| Compound | Space group | System | Functional | Remark | Highest phonon wavenumber at q = 0 (without LO–TO splitting) [1/cm] | expt. |
|---|---|---|---|---|---|---|
| MgV<sub>2</sub>O<sub>6</sub> | No. 12 | - | r2SCAN | without LO-TO splitting | 1015 | highest zone-centre phonon = 925 cm⁻¹ (powder, Raman) |
| HgBe<sub>3</sub>Se<sub>4</sub> | No. 215 | - | HSE06 | without LO-TO splitting | 522 | - |
| FrKI2 | R-3m | -3% biaxial strain in the (0001) plane | r2SCAN | without LO-TO splitting | 112 | - |
| ZnPt5 | C2/m | - | PET-MAD-S 1.6 (machine-learned potential) | without LO-TO splitting | 188 | - |
| RbNa<sub>2</sub>H<sub>3</sub> | No. 71 | -0.75% uniaxial strain parallel to [001] | LDA | without LO-TO splitting | 965 | - |
| rhombohedral BN | - | - | rev-vdW-DF2 | without LO-TO splitting | 1345 | highest zone-centre phonon = 1366 cm⁻¹ (rhombohedral, ABC stacking, powder, Raman spectroscopy) |
| NaAu<sub>2</sub>PSe<sub>4</sub> | No. 23 | pressurized to 1.5 GPa | r2SCAN | without LO-TO splitting | 426 | - |
| CuHg<sub>2</sub>GaS<sub>4</sub> | No. 121 | - | r2SCAN | without LO-TO splitting | 320 | - |